Calculations on Mo₂Ta in #69 with GGA-PBE yield a volume of 16.5 Å³/atom.
Calculations on Sc₂YN₃ in #164 with MACE-MPA-0 (machine-learned potential) yield a volume of 12.6 Å³/atom.
Calculations on LaFe4Sb12 in Im-3 with GGA-PBEsol yield a volume of 21.9 Å³/atom.
Calculations on cubic perovskite CaHfO3 in Pm-3m with PW91 yield a volume of 13.8 Å³/atom.
Calculations on VMoS2Se2 in P-6m2 with PBE+D3(BJ) yield a volume of 18.2 Å³/atom.
Calculations on CsTlIF2 in Imm2 with GGA-PBEsol yield a volume of 28.7 Å³/atom.
Calculations on Pb₂SSe in #129 (+0.75% biaxial strain in the (001) plane) with PET-MAD-S 1.6 (machine-learned potential) yield a volume of 28.5 Å³/atom.
With r²SCAN, we obtain for CoW₇ in #65 a volume of 15.4 Å³/atom.
Calculations on Mg₈S₇Se in #156 with DFT-LDA yield a volume of 22.2 Å³/atom.
With PET-OMat-S (machine-learned potential), we obtain for AgCo₃ in #47 (-3% biaxial strain in the (001) plane) a volume of 12.5 Å³/atom.
With r2SCAN+D3(BJ), we obtain for ScB7N8 in Cm a volume of 9.4 Å³/atom.
With PBE+D3(BJ), we obtain for Bi8Te9 in R-3m (+0.75% uniaxial strain along [11-20]) a volume of 33.8 Å³/atom. In the lab, unstrained Bi8Te9 (R-3m) shows a volume of 34.02 Å³/atom (diffraction).
With GGA-PBEsol, we obtain for alpha-Si3N4 in P31c (-2.25% biaxial strain in the (0001) plane) a volume of 10.2 Å³/atom. Measurements on unstrained Si3N4 (P31c) find a volume of 10.49 Å³/atom (diffraction).
With DFT-LDA, we obtain for open-framework Si (Si24) a volume of 21.5 Å³/atom. As measured, Si (Fd-3m) has a volume of 20.02 Å³/atom (diffraction).
Calculations on TiSrO₃ in #127 (-1.6% biaxial strain in the (110) plane) with PET-OMAD-S+D3(BJ) (machine-learned potential) yield a volume of 11.3 Å³/atom. In experiments on unstrained TiSrO3 (Pm-3m), the volume is 11.91 Å³/atom (diffraction).
With r2SCAN+rVV10, we obtain for InGa2Sb3 in P3m1 a volume of 30.6 Å³/atom.